{"compound": "tetragonal ZnSiN2 (zinc silicon nitride)", "space_group": "I-42d, tetragonal", "system": "at 5 GPa", "method": "r²SCAN", "volume [Å³/atom]": 10}
{"compound": "SnO", "space_group": "Pmn21", "system": "+3.6% shear strain between [100] and [001]", "method": "rev-vdW-DF2", "remark": "doubtful: it relaxed to a cell whose proportions differ from the given one's by over 8%", "lowest optical phonon at the zone centre (negative if imaginary) [cm⁻¹]": 87.21}
{"compound": "trigonal TiVSiC3", "space_group": "P3m1, trigonal", "system": "at 1.5 GPa", "method": "LDA", "volume [Å³/atom]": 11}
{"compound": "orthorhombic Zn5Se4Te", "space_group": "Imm2, orthorhombic", "method": "Stillinger-Weber (force field)", "bulk modulus [GPa]": 72}
{"compound": "monoclinic Ca6SeTe3S2", "space_group": "C2, monoclinic", "method": "r²SCAN", "calculated band gap [eV]": 1.9}
{"compound": "tetragonal AuAgPt2Zr8", "space_group": "I4/mmm, tetragonal", "system": "-1.6% biaxial strain in the (100) plane", "method": "HSE", "density of states within about 0.4 eV of the Fermi level [states/eV per atom]": 0.456, "energy relative to the unstrained cell [meV/atom]": 6.315, "mean in-plane stress, positive in tension [GPa]": -3.076}
{"compound": "trirutile-type Bi2MgO6", "system": "+1% uniaxial strain along [001]", "method": "AM05", "energy relative to the unstrained cell [meV/atom]": 0.755, "uniaxial stress, positive in tension [GPa]": 2.019}
{"compound": "monoclinic Pb2RuMgO6", "space_group": "C2/m, monoclinic", "method": "HSE03", "net moment [μB/atom]": 0.2}
{"compound": "trigonal Ga3In3Al2N8", "space_group": "P3m1, trigonal", "method": "Hartree-Fock", "remark": "without LO-TO splitting", "top optical phonon [cm-1]": 895}
{"compound": "orthorhombic CuBa2O3", "space_group": "Immm, orthorhombic", "method": "HSE", "density of states within about 0.4 eV of the Fermi level [states/eV per atom]": 0.092}
{"compound": "triclinic Zn3V2O8 (zinc orthovanadate)", "space_group": "P-1, triclinic", "method": "HISS", "lowest optical phonon at the zone centre (negative if imaginary) [cm⁻¹]": 72.60}
{"compound": "cubic CuCo7", "space_group": "Fm-3m, cubic", "method": "GGA-PBEsol", "lowest optical phonon at the zone centre (negative if imaginary) [cm⁻¹]": 122.1}
{"compound": "trigonal BiPb4", "space_group": "P-3m1, trigonal", "method": "BEEF-vdW", "density of states within about 0.2 eV of the Fermi level [states/eV per atom]": 0.626}
{"compound": "LiBaAlBi2", "space_group": "I-4m2", "method": "r²SCAN", "volume [Å³/atom]": 30}
{"compound": "monoclinic ScPS2", "space_group": "Cm, monoclinic", "method": "HSE", "volume [Å³/atom]": 24}
{"compound": "orthorhombic HfB (hafnium monoboride)", "space_group": "Cmcm, orthorhombic", "system": "on the lattice of NbB", "method": "HSEsol+SOC", "density of states within about 0.2 eV of the Fermi level [states/eV per atom]": 0.395, "mean Fermi velocity [10⁵ m/s]": 5.446}
{"compound": "SO2", "space_group": "Ama2", "method": "r²SCAN", "remark": "doubtful: it relaxed to a cell whose proportions differ from the given one's by over 8%", "volume [Å³/atom]": 14, "measured": "SO2 (Aea2): volume = 18.45 Å³/atom (143 K, diffraction)"}
{"compound": "hexagonal Ca3BAsO3", "space_group": "P63/mmc, hexagonal", "method": "MACE-MPA-0+D3(BJ) (machine-learned potential)", "lowest optical phonon at the zone centre (negative if imaginary) [cm⁻¹]": 77.15}
{"compound": "monoclinic ZnSiP2 (zinc silicon phosphide)", "space_group": "Cm, monoclinic", "method": "TM", "remark": "doubtful: the cell isn't fully relaxed", "volume [Å³/atom]": 19}
{"compound": "hexagonal CuCaP", "space_group": "P63/mmc, hexagonal", "method": "r2SCAN-L", "volume [Å³/atom]": 18}
{"compound": "tetragonal Bi3Ga2In", "space_group": "I-4m2, tetragonal", "system": "on the lattice of InGa2Sb3", "method": "r²SCAN", "mean distance to the nearest neighbour [Å]": 2.696, "mean distance from the Bi site to its 4 nearest neighbours [Å]": 2.719}
{"compound": "trigonal Co4S3OCl4", "space_group": "P3m1, trigonal", "system": "on the lattice of Ir4S3OCl4", "method": "rVV10", "calculated smallest direct gap [eV]": 0.502}
{"compound": "monoclinic In2AuAgZr8", "space_group": "C2/m, monoclinic", "system": "+3% biaxial strain in the (001) plane", "method": "GGA-PBEsol", "density of states within about 0.4 eV of the Fermi level [states/eV per atom]": 0.981, "mean in-plane stress, positive in tension [GPa]": 2.570}
{"compound": "cubic MoNb", "space_group": "Fd-3m, cubic", "method": "PET-OMAD-S (machine-learned potential)", "remark": "without LO-TO splitting", "top optical phonon [cm-1]": 249}